{"formula": "NaFeO6Cl", "sg": "P312", "xc": "HSE06", "density [g/cm³]": 3.575, "mean distance to the nearest neighbour [Å]": 1.756, "lattice constant a [Å]": 4.657, "lattice constant c [Å]": 5.199, "mean distance from the Cl site to its 6 nearest neighbours [Å]": 1.649}
{"formula": "YAg2GaSi", "sg": "Cmcm", "xc": "r2SCAN", "density [g/cm³]": 7.072, "mean distance to the nearest neighbour [Å]": 2.602, "lattice constant a [Å]": 5.892, "lattice constant b [Å]": 10.88, "lattice constant c [Å]": 5.896, "mean distance from Si to its 5 nearest neighbours [Å]": 2.538}
{"formula": "ScTi", "sg": "P-3m1, no. 164", "case": "(2,2) superlattice", "xc": "PBEsol", "density [g/cm³]": 3.885, "mean distance to the nearest neighbour [Å]": 2.892, "lattice constant a [Å]": 3.073, "lattice constant c [Å]": 9.703, "mean distance from Ti to its 12 nearest neighbours [Å]": 2.983, "mean distance from Sc to its 12 nearest neighbours [Å]": 3.098}
{"formula": "Au2Al2Se3Te", "sg": "C2, no. 5", "xc": "r2SCAN", "density [g/cm³]": 6.556, "mean distance to the nearest neighbour [Å]": 2.464, "lattice constant a [Å]": 12.64, "lattice constant b [Å]": 6.030, "lattice constant c [Å]": 6.093, "β of the conventional cell [°]": 117.6}
{"formula": "Na2OsZnC6N6", "sg": "Fm-3m, no. 225", "xc": "r2SCAN", "density [g/cm³]": 2.558, "mean distance to the nearest neighbour [Å]": 1.610, "lattice constant a [Å]": 10.59, "mean distance from the Na site to its 24 nearest neighbours [Å]": 3.791}
{"formula": "SnGeTi2O6", "sg": "Pm", "xc": "r²SCAN+rVV10", "density [g/cm³]": 4.626, "mean distance to the nearest neighbour [Å]": 1.859, "lattice constant a [Å]": 6.182, "lattice constant b [Å]": 3.583, "lattice constant c [Å]": 6.740, "β of the conventional cell [°]": 112.9}
{"formula": "Sc3Pd2Ag", "sg": "P4/mmm, no. 123", "xc": "r2SCAN", "density [g/cm³]": 6.795, "mean distance to the nearest neighbour [Å]": 2.868, "lattice constant a [Å]": 3.325, "lattice constant c [Å]": 10.07, "mean distance from the Ag site to its 8 nearest neighbours [Å]": 2.963}
{"formula": "La2SbTe", "sg": "R-3m", "xc": "r2SCAN", "density [g/cm³]": 6.283, "mean distance to the nearest neighbour [Å]": 3.247, "lattice constant a [Å]": 4.618, "lattice constant c [Å]": 22.63, "mean distance from the Sb site to its 6 nearest neighbours [Å]": 3.227}
{"formula": "BeNa2I3Br", "sg": "Cm, no. 8", "xc": "PBEsol", "density [g/cm³]": 3.620, "mean distance to the nearest neighbour [Å]": 2.476, "lattice constant a [Å]": 8.574, "lattice constant b [Å]": 10.89, "lattice constant c [Å]": 6.396, "β of the conventional cell [°]": 127.6}
{"formula": "Ca2CdNSb", "sg": "P4/mmm, no. 123", "xc": "r2SCAN", "density [g/cm³]": 5.068, "mean distance to the nearest neighbour [Å]": 2.540, "lattice constant a [Å]": 4.899, "lattice constant c [Å]": 4.483, "mean distance from the Cd site to its 2 nearest neighbours [Å]": 2.242}
{"formula": "SbF3", "sg": "Cmcm, no. 63", "xc": "r2SCAN", "density [g/cm³]": 5.017, "mean distance to the nearest neighbour [Å]": 2.083, "lattice constant a [Å]": 3.592, "measured": "SbF3 (orthorhombic, Ama2): density 4.379 g/cm³ (294 K)"}
{"formula": "half-Heusler ZrIrAs", "xc": "r2SCAN", "density [g/cm³]": 10.35, "mean distance to the nearest neighbour [Å]": 2.653, "lattice constant a [Å]": 6.126, "mean distance from the Zr site to its 4 nearest neighbours [Å]": 2.653}
{"formula": "Zr2CuAl", "sg": "I4/mmm, no. 139", "xc": "r2SCAN", "density [g/cm³]": 6.207, "mean distance to the nearest neighbour [Å]": 2.901, "lattice constant a [Å]": 4.382, "lattice constant c [Å]": 7.605, "mean distance from the Cu site to its 12 nearest neighbours [Å]": 2.967}
{"formula": "TaVCN", "sg": "P63mc, no. 186", "xc": "r2SCAN", "density [g/cm³]": 10.63, "mean distance to the nearest neighbour [Å]": 2.102, "lattice constant a [Å]": 3.033, "lattice constant c [Å]": 10.12, "mean distance from the V site to its 6 nearest neighbours [Å]": 2.141}
{"formula": "SrCd3O4", "sg": "Pm-3m, no. 221", "xc": "r2SCAN", "density [g/cm³]": 7.239, "mean distance to the nearest neighbour [Å]": 2.411, "lattice constant a [Å]": 4.822, "mean distance from the Sr site to its 6 nearest neighbours [Å]": 2.411}
{"formula": "anatase HfO2", "xc": "r2SCAN", "density [g/cm³]": 8.317, "mean distance to the nearest neighbour [Å]": 2.059, "lattice constant a [Å]": 3.993, "lattice constant c [Å]": 10.54, "shortest distance from Hf to another atom [Å]": 2.059, "measured": "HfO2 (phase not stated): density 10.108 g/cm³ (X-ray diffraction)"}
{"formula": "PbGeTe4", "sg": "I422, no. 97", "xc": "r2SCAN", "density [g/cm³]": 6.980, "mean distance to the nearest neighbour [Å]": 2.959, "mean distance from Pb to its 8 nearest neighbours [Å]": 3.309, "mean distance from Ge to its 8 nearest neighbours [Å]": 3.309}
{"formula": "Ca2La4Pd3Pt3", "sg": "I4/mmm, no. 139", "xc": "r2SCAN", "density [g/cm³]": 9.056, "mean distance to the nearest neighbour [Å]": 3.098, "lattice constant a [Å]": 5.117, "lattice constant c [Å]": 21.57, "mean distance from Pd to its 8 nearest neighbours [Å]": 3.127, "mean distance from Pt to its 8 nearest neighbours [Å]": 3.128}
{"formula": "zincblende ZnTe", "case": "(001)-plane biaxial strain: -1.5%", "xc": "r2SCAN", "density [g/cm³]": 5.690, "mean distance to the nearest neighbour [Å]": 2.635, "shortest distance from Zn to its first shell of neighbours [Å]": 2.635, "longest distance from Zn to its first shell of neighbours [Å]": 2.635, "strain normal to the (001) plane [%]": 1.610, "measured": "unstrained ZnTe (F-43m): density 5.65 g/cm³"}
{"formula": "In2Al5As4P3", "sg": "R3m", "xc": "r2SCAN", "density [g/cm³]": 3.850, "mean distance to the nearest neighbour [Å]": 2.453, "lattice constant a [Å]": 4.036, "lattice constant c [Å]": 69.46, "mean distance from the P site to its 4 nearest neighbours [Å]": 2.470}
{"formula": "NiCuGa", "sg": "Amm2, no. 38", "xc": "r2SCAN", "density [g/cm³]": 7.607, "mean distance to the nearest neighbour [Å]": 2.403, "lattice constant a [Å]": 4.047, "lattice constant b [Å]": 5.012, "lattice constant c [Å]": 8.264, "mean distance from the Cu site to its 10 nearest neighbours [Å]": 2.583}
{"formula": "NaIn2I2Cl", "sg": "C2/c", "xc": "r2SCAN", "density [g/cm³]": 4.400, "mean distance to the nearest neighbour [Å]": 3.009, "lattice constant a [Å]": 7.508, "lattice constant b [Å]": 14.99, "lattice constant c [Å]": 7.909, "β of the conventional cell [°]": 113.3}
{"formula": "In3Ga4P7", "sg": "R3m", "xc": "r2SCAN", "density [g/cm³]": 4.414, "mean distance to the nearest neighbour [Å]": 2.399, "lattice constant a [Å]": 3.990, "lattice constant c [Å]": 68.77, "mean distance from the P site to its 4 nearest neighbours [Å]": 2.449}
{"formula": "LuScTe", "sg": "P4/nmm, no. 129", "xc": "r2SCAN", "density [g/cm³]": 8.057, "mean distance to the nearest neighbour [Å]": 3.006, "lattice constant a [Å]": 4.167, "lattice constant c [Å]": 8.249, "mean distance from the Lu site to its 5 nearest neighbours [Å]": 3.067}
{"formula": "Be2CdZnS4", "sg": "P3m1, no. 156", "xc": "r2SCAN", "density [g/cm³]": 3.690, "mean distance to the nearest neighbour [Å]": 2.206, "lattice constant a [Å]": 3.679, "lattice constant c [Å]": 12.44, "mean distance from the S site to its 4 nearest neighbours [Å]": 2.289}
{"formula": "Sc2TaTi3Fe6", "sg": "I4mm, no. 107", "xc": "r2SCAN", "density [g/cm³]": 7.627, "mean distance to the nearest neighbour [Å]": 2.559, "lattice constant a [Å]": 4.235, "lattice constant c [Å]": 18.20, "mean distance from Ti to its 8 nearest neighbours [Å]": 2.557, "mean distance from Ta to its 8 nearest neighbours [Å]": 2.560}
{"formula": "ZnSe", "sg": "P6422", "xc": "r2SCAN", "density [g/cm³]": 5.814, "mean distance to the nearest neighbour [Å]": 2.494, "lattice constant a [Å]": 3.965, "lattice constant c [Å]": 9.085, "mean distance from the Zn site to its 4 nearest neighbours [Å]": 2.494, "measured": "ZnSe (F-43m): density 5.266 g/cm³"}
{"formula": "Hf4Ti4BiAsSb2", "sg": "Amm2, no. 38", "xc": "r2SCAN", "density [g/cm³]": 10.05, "mean distance to the nearest neighbour [Å]": 2.794, "lattice constant a [Å]": 5.576, "lattice constant b [Å]": 5.575, "lattice constant c [Å]": 15.24, "mean distance from Bi to its 9 nearest neighbours [Å]": 2.864}
{"formula": "Cs2Hg3Zr2S8", "sg": "P-1", "xc": "HSE06", "density [g/cm³]": 4.608, "mean distance to the nearest neighbour [Å]": 2.566, "lattice constant a [Å]": 6.808, "lattice constant b [Å]": 8.197, "lattice constant c [Å]": 9.355, "mean distance from the Zr site to its 4 nearest neighbours [Å]": 2.413}
{"formula": "CdPbTe2", "sg": "R-3m, no. 166", "xc": "r2SCAN", "density [g/cm³]": 7.593, "mean distance to the nearest neighbour [Å]": 3.113, "lattice constant a [Å]": 4.465, "lattice constant c [Å]": 21.84, "mean distance from the Cd site to its 6 nearest neighbours [Å]": 3.068}
{"formula": "Li6TeO6", "sg": "R-3, no. 148", "xc": "r2SCAN", "density [g/cm³]": 3.859, "mean distance to the nearest neighbour [Å]": 1.925, "lattice constant a [Å]": 8.837, "lattice constant c [Å]": 5.063, "mean distance from the Li site to its 2 nearest neighbours [Å]": 1.938, "measured": "a = 7.922, c = 6.956 Å (diffraction)"}
{"formula": "VTaAl6", "sg": "P4/mmm, no. 123", "xc": "r2SCAN", "density [g/cm³]": 5.426, "mean distance to the nearest neighbour [Å]": 2.682, "lattice constant a [Å]": 3.793, "lattice constant c [Å]": 8.374, "mean distance from the V site to its 12 nearest neighbours [Å]": 2.754}